DFT results

Q: What does rev-vdW-DF2 give for ordered Cd0.25Zn0.25Hg0.5S0.25Te0.75 (space group Amm2) (remark: without LO-TO splitting)?
A: The ω_max(Γ) is 222 cm-1.

Q: What does PBEsol give for CdPb4S5 (space group Immm)?
A: The electron effective mass is 0.19 m_e.

Task: estimate the Hartree-Fock result for CsNaLiTaS4 (space group I-4).
Answer: VRH shear modulus G 9.21 GPa, Young's modulus (Voigt–Reuss–Hill average) 23.97 GPa, highest zone-center phonon frequency of the computed cell 459.1 cm-1, energy relative to the composition-weighted average of CsNa2TaS4 and CsLi2TaS4 in their I-42m forms -7.697 meV atom⁻¹, VRH Poisson's ratio 0.301 and isotropic aggregate VP 3.204 km/s

Q: What does optB86b-vdW give for CdThF6 (space group Fm-3m) (remark: doubtful: it includes the strain energy of another functional's geometry)?
A: The E_form is -3.40 eV atom⁻¹.

Task: estimate the PBEsol result for Mg4IrAuSn2 (space group P-6m2).
Answer: mean atomic volume 19.8 Å^3/atom

Task: estimate the DSH+SOC result for CsAgI2 (space group P4/nmm).
Answer: calculated bandgap energy 3.58 eV

Task: estimate the HSE06 result for Zn3In2O6 (space group R3m).
Answer: mean atomic volume 12.8 Å^3/atom

Task: estimate the r²SCAN result for 1T-PtSe2.
Answer: electronic DOS in a window of about ±0.2 eV centered on the Fermi energy 0.133 states/eV per atom

Task: estimate the r2SCAN+SOC result for TaW4 (space group R-3m) (+1% biaxial strain in the (11-20) plane).
Answer: calculated bandgap energy 0.00 eV

Q: What does vdW-DF-cx give for GaAsO4 (space group I41/amd)?
A: The mean atomic volume is 10.8 Å^3/atom.
Experimentally, GaAsO4 (P3121) has a volume of 13.61 Å³/atom (173 K, diffraction).

Task: estimate the r2SCAN+D3(BJ)-ATM result for CdGa4P4Se (space group R3m).
Answer: E_form -0.52 eV atom⁻¹

Task: estimate the HSE06 result for LaMoN3 (space group Pmc21) (remark: without LO-TO splitting).
Answer: ω_max(Γ) 967 cm-1

Task: estimate the PBEsol result for PtAgCu (space group P3m1).
Answer: E_form -0.04 eV atom⁻¹

Task: estimate the SCAN+rVV10 result for VO2 (space group Fm-3m) (constrained to the CrO2 lattice).
Answer: electronic DOS in a window of about ±0.2 eV centered on the Fermi energy 0.601 states/eV per atom, average Fermi velocity 1.532 10⁵ m/s, spin polarisation of the electronic states near the Fermi level 100 % and max. atomic spin moment ms 1.151 μB

Q: What does LDA+U give for AgCuAsO4 (space group I-4) (under +4.5% shear between [100] and [001])?
A: The max. atomic spin moment ms is 0.577 μB, the E(ε) − E(0) is 1.621 meV atom⁻¹ and the shearing stress is 0.906 GPa.

Q: What does HSE06 give for Hf4PdZn (space group Cmmm) (remark: without LO-TO splitting)?
A: The ω_max(Γ) is 173 cm-1.

Task: estimate the GW (G0W0 from r2SCAN) result for Sc2In2AlN5 (space group R-3m).
Answer: calculated minimum vertical band gap 2.848 eV

Task: estimate the PET-MAD-S 1.6 (machine-learned potential) result for KTlPb2Br6 (space group R3).
Answer: E_form -1.36 eV atom⁻¹

Task: estimate the vdW-DF-cx result for Sb3GaN2As2 (space group Amm2).
Answer: calculated bandgap energy 0.00 eV

Task: estimate the PBEsol result for BaS2 (space group Immm) (+3.6% (010) biaxial strain).
Answer: E(ε) − E(0) 13.80 meV atom⁻¹ and mean in-plane normal stress in the tension-positive convention 1.969 GPa

Task: estimate the MACE-MPA-0 (machine-learned potential) result for half-Heusler LaPtBi (space group F-43m).
Answer: mean atomic volume 27.9 Å^3/atom

Task: estimate the HSE06 result for IrRhZnSi (space group F-43m).
Answer: bulk modulus K 253 GPa

Task: estimate the PET-MAD-S 1.6 (machine-learned potential) result for CaHg2Zn2Te5 (space group R3m) (remark: without LO-TO splitting).
Answer: ω_max(Γ) 232 cm-1

Task: estimate the HSE06 result for ordered Ga0.75Al0.25P (space group R3m).
Answer: calculated bandgap energy 2.27 eV

Task: estimate the rVV10 result for Lu2PbI2 (space group R-3m) (-1.5% (0001) biaxial strain).
Answer: mean atomic volume 33.9 Å^3/atom

Q: What does r2SCAN+rVV10 give for Au3C (space group R-3m)?
A: The E_form is 0.91 eV atom⁻¹.

Q: What does GAM give for Ag4Al (space group Immm)?
A: The lowest zone-center optical phonon frequency (negative if imaginary) is 54.39 cm-1.

Q: What does BEEF-vdW give for Au2AgAl (space group R-3m)?
A: The mean atomic volume is 18.1 Å^3/atom.

Q: What does r²SCAN give for ordered RbNa0.5Li0.5ZnO2 (space group Cm)?
A: The unit-cell edge length a is 12.06 angstrom, the unit-cell edge length b is 3.438 angstrom, the lattice constant c is 8.643 angstrom, the crystallographic density Dx is 4.353 g/cm3, the average distance from each atom to its closest neighbor is 2.157 angstrom and the conventional unit cell angle β is 122.6 °.

Q: What does PBEsol+DMFT give for TiSnSe4 (space group P-3m1)?
A: The largest screened d-shell local moment in the paramagnetic phase is 0.023 μB and the largest equal-time local magnetic moment of any d shell is 1.444 μB.

Task: estimate the r²SCAN result for HfZrMoRh (space group P4mm).
Answer: mean atomic volume 17.8 Å^3/atom

Q: What does PBEsol+DMFT give for Hf4Fe (space group I4/m) (6 GPa)?
A: The largest screened d-shell local moment in the paramagnetic phase is 0.347 μB, the largest equal-time local magnetic moment of any d shell is 1.687 μB and the m*/m_band is 1.167.